Simulation summary

O5 Pb1 Ti2 in Pmmn, at 4.5 GPa
functional: TPSSh
calculated smallest direct gap: 2.932 eV

SbNS2F6 in C2/m
functional: DD-PBE0
calculated smallest direct gap: 5.169 eV

NaBr (sodium bromide) in P42/mnm
functional: LDA
calculated smallest direct gap: 3.846 eV
observed: NaBr (Fm-3m): band gap 7.1 eV

Al2 Ru1 Zr1 in F-43m
functional: GLLB-SC
calculated smallest direct gap: 0.722 eV

K2 Li2 Se1 Te1 in P4mm, -1.2% [110] uniaxial strain
functional: HISS
calculated smallest direct gap: 3.602 eV
E(ε) − E(0): 0.520 meV/atom
uniaxial normal stress (compression negative): -0.517 GPa

CdPb3S3Se in R3m
functional: HSE06
calculated smallest direct gap: 1.111 eV

Mg2 Na2 Sn1 Te4 in C2/m
functional: HSE06
calculated smallest direct gap: 1.582 eV

Al5 As3 Sb2 in R3m, in the Ga5As3Sb2 lattice
functional: LDA
calculated smallest direct gap: 0.584 eV

Cd1 Cu2 Ge1 S1 Se3 in Cm, at 2 GPa
functional: GGA-PBEsol
remark: doubtful: the gap is so narrow that the bands may be crossed or inverted
calculated smallest direct gap: 0.053 eV

H6 Mg2 Sr1 in P4/mmm
functional: HSE06
calculated smallest direct gap: 3.774 eV
harmonic mean of the directional hole effective masses: 0.597 m_e
Hill shear modulus: 25.55 GPa
Young's modulus (Voigt–Reuss–Hill average): 64.09 GPa
elastic stiffness coefficient c11: 84.63 GPa
elastic stiffness coefficient c12: 8.88 GPa

CsCl-type potassium hydride, (001) plane strained biaxially by -1.2%
functional: HSE06
calculated smallest direct gap: 4.687 eV
E(ε) − E(0): 1.166 meV/atom
mean biaxial stress (tension positive): -0.666 GPa

K1 Na1 Rb1 Sb1 in F-43m
functional: HSEsol
calculated smallest direct gap: 0.753 eV
harmonic mean of the directional hole effective masses: 1.994 m_e

Ca3WO6 (tricalcium tungstate) in P21/c, applied [100]–[010] shear of +0.75%
functional: HSE06
calculated smallest direct gap: 4.905 eV

Be1 Cd4 Te5 in R3m, -1% [0001] uniaxial strain
functional: HISS+SOC
calculated smallest direct gap: 1.804 eV

Sr3BeN2O in P4/mmm, on the lattice of Ca3BeN2O
functional: DD-r²SCANH
calculated smallest direct gap: 2.728 eV

anti-La2O3-type magnesium nitride
functional: mBEEF
calculated smallest direct gap: 2.452 eV
observed: Mg3N2 (anti-bixbyite, Ia-3): band gap 2.8 eV